Simulation summary

Rb2LiAsO4 (space group Cmc21) was studied in DFT (r2SCAN), where its volume equals 17 Å³ per atom. Measurements on it find a volume of 16.88 Å³/atom (diffraction).

Cl4 Cs2 Mg1 (space group I4/mmm, no. 139) was studied in DFT (r2SCAN), where its volume equals 32 Å³ per atom. Experiment gives Cl4 Cs2 Mg1 (Pnma) a volume of 34.72 Å³/atom (diffraction).

spinel ZnFe2O4 (space group Fd-3m) was studied in r2SCAN+rVV10, where its volume equals 11 Å³ per atom. When ZnFe2O4 (Fd-3m) is measured, the volume is 10.74 Å³/atom (diffraction).

SnC6P2H18Cl4 (space group P2_1/c, no. 14) was studied in r2SCAN+rVV10, where its volume equals 12 Å³ per atom. Experimentally, it has a volume of 11.98 Å³/atom (188 K, diffraction).

Within hybrid DFT (HSE06), La15 Mo8 O48 Sb1 (space group Cm, no. 8) is found to have a volume of 16 Å³ per atom.

Ac4N7 (space group P-1) was studied in DFT (r2SCAN), where its volume equals 17 Å³ per atom.

Hg2C (space group Pn-3m) was studied in r2SCAN+rVV10, where its volume equals 20 Å³ per atom.

FeAg24Sn7 (space group Imm2) was studied in DFT (r2SCAN), where its volume equals 19 Å³ per atom.

Within r2SCANh, orthorhombic MgGeN2 is found to have a volume of 12 Å³ per atom.

Ta1 W31 (space group Fm-3m, no. 225) was studied in DFT (r2SCAN), where its volume equals 16 Å³ per atom.

Ba2 In2 O5 (space group Ima2, no. 46) was studied in hybrid DFT (HSE06), where its volume equals 17 Å³ per atom. Experimentally, it has a volume of 16.97 Å³/atom (diffraction).

Be1 O2 Zn1 (space group I-42d, no. 122) was studied in r2SCANh, where its volume equals 9 Å³ per atom.

Ga1 P1 Y2 (space group Cmcm, no. 63) was studied in DFT (r2SCAN), where its volume equals 24 Å³ per atom.

Cd2 Cu1 Ga1 Se4 (space group Pmn2_1, no. 31) was studied in DFT (r2SCAN), where its volume equals 25 Å³ per atom.

Bi3 Br2 Na1 O4 (space group Amm2, no. 38) was studied in DFT (r2SCAN), where its volume equals 20 Å³ per atom.

Mo2O4(P2O7) (space group Pnma) was studied in r2SCAN+U, where its volume equals 14 Å³ per atom. In experiments on Mo2O4(P2O7) (Pnma), the volume is 13.79 Å³/atom (diffraction).